ordered In0.4Al0.6As0.6P0.4 (space group R3m, #160), pressure: 1.5 GPa / r²SCAN (remark: without LO-TO splitting) / top optical phonon: 460 cm⁻¹
half-Heusler HfRhAs (space group F-43m, #216) / PET-OMat-S (machine-learned potential) (remark: without LO-TO splitting) / top optical phonon: 200 cm⁻¹
TiIn3 (space group I4/mmm, #139) / optB88-vdW (remark: without LO-TO splitting) / top optical phonon: 178 cm⁻¹
Ba3Ca2As4 (space group C2/m, #12) / r²SCAN (remark: without LO-TO splitting) / top optical phonon: 248 cm⁻¹
ordered Si0.5Sn0.5 (space group Cm, #8), pressure: 6 GPa / GGA-PBEsol (remark: without LO-TO splitting) / top optical phonon: 498 cm⁻¹
Zr2NbNi2 (space group Immm, #71) / HSE (remark: without LO-TO splitting) / top optical phonon: 276 cm⁻¹
Mg4RhAg (space group P4/mmm, #123) / N12 (remark: without LO-TO splitting) / top optical phonon: 329 cm⁻¹
MgNi3S4 (space group P-43m, #215), shear strain of +4.5% between the [001] and [110] directions / GGA-PBEsol (remark: without LO-TO splitting) / top optical phonon: 464 cm⁻¹
ordered CsSbS0.5TeSe0.5 (space group P1, #1) / GGA-PBEsol (remark: without LO-TO splitting) / top optical phonon: 331 cm⁻¹
CuAlS2 (space group P63/mmc, #194), [11-20] axis strained uniaxially by +2.4% / LDA (remark: without LO-TO splitting) / top optical phonon: 501 cm⁻¹ [observed: unstrained CuAlS2 (I-42d): highest zone-centre phonon 446 cm⁻¹ (single crystal, 300 K, Raman scattering)]
CuTl2PSe2 (space group I-4m2) / r²SCAN (remark: without LO-TO splitting) / top optical phonon: 269 cm⁻¹
CdHgSTe (space group Pmm2), +1.6% biaxial strain in the (001) plane, other dimensions held / Stillinger-Weber (force field) (remark: without LO-TO splitting) / top optical phonon: 358 cm⁻¹
TaNbRuCu (space group P2/m, #10) / HSE (remark: without LO-TO splitting) / top optical phonon: 245 cm⁻¹
Zr3AuAl3Si2 (space group P-62m, #189) / GGA-PBEsol (remark: without LO-TO splitting) / top optical phonon: 355 cm⁻¹
rutile GeO2, shear strain of +4.5% between the [001] and [110] directions / r²SCAN (remark: without LO-TO splitting) / top optical phonon: 857 cm⁻¹ [observed: unstrained GeO2 (rutile-type, P42/mnm): highest zone-centre phonon 873 cm⁻¹ (300 K, micro-Raman spectroscopy)]
Sn2CN4 (space group Aea2, #41) / PET-OMAD-S (machine-learned potential) (remark: without LO-TO splitting) / top optical phonon: 2167 cm⁻¹
Fr2Mn2BrCl5 (space group Amm2), +2.4% uniaxial strain along [100] / HSE (remark: not the ground state; without LO-TO splitting) / top optical phonon: 259 cm⁻¹
Ir (space group R-3m, #166) / PET-OMAD-S (machine-learned potential) (remark: without LO-TO splitting) / top optical phonon: 183 cm⁻¹
VP4 (space group C2/c, #15), (100) biaxial strain, ε = -1.6% / GGA-PBEsol (remark: without LO-TO splitting) / top optical phonon: 513 cm⁻¹
IrCu8 (space group I4/mmm), +1.5% uniaxial strain along [110] / r²SCAN (remark: without LO-TO splitting) / top optical phonon: 239 cm⁻¹
In2Bi2Se5 (space group P-3m1, #164), (0001) biaxial strain, ε = -1.5% / r2SCAN+D3(BJ) (remark: without LO-TO splitting) / top optical phonon: 179 cm⁻¹
Pb3Si5 (space group I-42m) / SevenNet-0 (machine-learned potential) (remark: without LO-TO splitting) / top optical phonon: 381 cm⁻¹
Ru4PtAl5 (space group P4/mmm) / HSE (remark: without LO-TO splitting) / top optical phonon: 377 cm⁻¹
Sc6SiGeC2 (space group Fm-3m), +1.6% biaxial strain in the (001) plane, other dimensions held / SevenNet-0 (machine-learned potential) (remark: without LO-TO splitting) / top optical phonon: 572 cm⁻¹
hexagonal ZnS, shear strain of +2.25% between the [0001] and [11-20] directions / GGA-PBEsol (remark: without LO-TO splitting) / top optical phonon: 337 cm⁻¹ [observed: unstrained ZnS (F-43m): highest zone-centre phonon 277.5 cm⁻¹ (16 K, Raman scattering)]
rock-salt SrO (space group Fm-3m), -2.4% biaxial strain in the (110) plane / GGA-PBEsol (remark: without LO-TO splitting) / top optical phonon: 262 cm⁻¹ [observed: unstrained SrO (Fm-3m): highest zone-centre phonon 227 cm⁻¹ (infrared dielectric response)]
ZrRuCoGa (space group F-43m, #216) / HISS (remark: without LO-TO splitting) / top optical phonon: 252 cm⁻¹
MgCd3Zn3Se7 (space group R3m, #160) / r²SCAN (remark: without LO-TO splitting) / top optical phonon: 320 cm⁻¹
TiZn2Sb (space group I-4m2) / MACE-MPA-0 (machine-learned potential) (remark: without LO-TO splitting) / top optical phonon: 210 cm⁻¹
ordered AlP0.5Sb0.5 (space group Pmc21, #26) / GGA-PBEsol (remark: without LO-TO splitting) / top optical phonon: 420 cm⁻¹
Ga2AlN2P (space group Imm2, #44), (100) biaxial strain, ε = +1% / r²SCAN (remark: without LO-TO splitting) / top optical phonon: 641 cm⁻¹
NbAs (space group I41md, #109), (110) biaxial strain, ε = +1% / r²SCAN (remark: without LO-TO splitting) / top optical phonon: 263 cm⁻¹ [observed: NbAs (I41md): highest zone-centre phonon 268 cm⁻¹ (at room temperature, by Raman spectroscopy, on a single crystal)]